Simulation summary

compound  symmetry  system  method  remark  result  experiment
Ti₄Au₂SiN₂  No. 194  -  DFT (r2SCAN)  -  bulk elastic modulus 180 GPa  -
Cu₂NiSn  No. 31  -  hybrid DFT (HSE06)  -  heat of formation -0.10 eV/atom  Cu2NiSn (alloy, Fm-3m): formation enthalpy -56.39 kJ/mol (298 K, tin solution drop calorimetry)
Bi₂Ti₅Sn₁₇O₄₈  No. 5  -  r2SCANh  -  heat of formation -2.07 eV/atom  -
MnNi₂Pt₃  No. 47  -  DFT (r2SCAN)  -  mass per unit volume 15.37 g cm⁻³; energy above the lowest-energy combination of other phases 32 meV per atom; E_coh 5.25 eV/atom; DOS at EF 0.79 per eV per atom  -
HfZrPd₂Au₄  No. 13  -  DFT (r2SCAN)  -  magnetic moment 0.00 μ_B/atom  -
MgIn₃As₃Te  No. 160  -  r2SCAN+rVV10  -  V/N 29.3 Å3/atom  -
Pb₃ZnTi₄O₁₂  No. 146  -  DFT (r2SCAN)  -  V/N 12.0 Å3/atom  -
Cu₂MoO₄  No. 148  -  r2SCAN+U  -  heat of formation -1.28 eV/atom  -
BaPd₂Sn(201)  No. 62  -  DFT (r2SCAN)  -  vacuum work function 3.18 eV  -
CsInF₃  No. 225  -  QSGW with the vertex  -  fundamental gap from vertex-corrected quasiparticle self-consistent GW 6.26 eV; minimum vertical gap Eg,dir at the vertex-corrected QSGW level 6.58 eV  -
ErBiS₃  No. 62  -  r2SCAN+rVV10  4f moments left out  magnetic moment 0.00 μ_B/atom  -
Y2Th3N6  C2/m  -  DFT (r2SCAN)  -  bulk elastic modulus 125 GPa  -
Ru3O3F8  C2/c  -  DFT (r2SCAN)  -  V/N 13.9 Å3/atom  -
Ag₁₆In₁₆PSe₁₅S₁₅At  No. 1  -  HSEsol  -  heat of formation -0.51 eV/atom  -
LiBaMgGaSiN₄  No. 82  -  r2SCAN+U, at the ground state's structure  -  estimated EC − E_5d(Ce³⁺) 0.86 eV  -
Al₁₁V₄O₂₄  No. 146  -  hybrid DFT (HSE06)  -  heat of formation -2.95 eV/atom  -
Au₂TlP₂  No. 63  -  DFT (r2SCAN)  -  magnetic moment 0.00 μ_B/atom  -
Cu₂ZrSiS₅  No. 5  P_S center  the study of a defect (r2SCAN, against HSE06's band edges)  -  mid-gap defect formation energy in the most favourable chemical-potential limit 0.91 eV  -
CaCo3As8O16  P2/m  -  r2SCAN+U  -  bulk elastic modulus 59 GPa  -
wurtzite AlP(101̄0)  No. 186  against: water  r2SCAN+rVV10  -  semilocal ionization energy 5.90 eV; CBM depth below vacuum (semi-local functional) 3.64 eV  -
Na3Be2ZnP3  P-62m  -  DFT (r2SCAN)  -  heat of formation -0.55 eV/atom  -
Na₄V₂O₇  No. 19  -  DFT (r2SCAN)  -  V/N 14.4 Å3/atom  -
zinc-blende MgSe  F-43m  start: r²SCAN  G₀W₀@r2SCAN  -  minimum direct band gap Eg (G0W0 on r2SCAN) 4.63 eV; difference between the direct and fundamental band gaps (G0W0 from r2SCAN) 0.00 eV  band gap 4.05 eV (zinc blende, 300 K)
YHI₂  No. 194  -  r2SCAN+rVV10  -  G 16 GPa; E-modulus 40 GPa  -
Ca₃SbN  No. 194  -  hybrid DFT (HSE06)  -  calculated band gap Eg 1.55 eV  -
chalcopyrite CuGaSe₂  No. 122  -  DFT (r2SCAN)  -  r2SCAN-calculated ε_inf 9.50  electronic permittivity 7.3 (chalcopyrite, from refractive index squared)
AlGeTe  No. 166  -  r2SCAN+D4  -  mass per unit volume 4.44 g cm⁻³; energy above the lowest-energy combination of other phases -35 meV per atom  -
BaZr₄Tc₃Sb  No. 65  -  DFT (r2SCAN)  -  surface energy γ of the lowest-energy face in its most stable termination 0.11 J m⁻²; work function of the most stable termination of the lowest-energy surface 1.88 eV  -
Si₂₄O₄₈(O₂)  No. 119  -  DFT (r2SCAN)  -  mass per unit volume 1.81 g cm⁻³; energy above the lowest-energy combination of other phases 15 meV per atom; E_coh 6.36 eV/atom  -
KMg₇Zn₁₅GaN₁₆  No. 156  -  r2SCANh  -  mass per unit volume 5.43 g cm⁻³; energy above the lowest-energy combination of other phases 88 meV per atom  -
ThPdSn  No. 62  treated as non-magnetic  DFT (r2SCAN)  -  V/N 23.8 Å3/atom  -
Sr₂Zn₃In₅  No. 72  -  DFT (r2SCAN)  -  heat of formation -0.40 eV/atom  -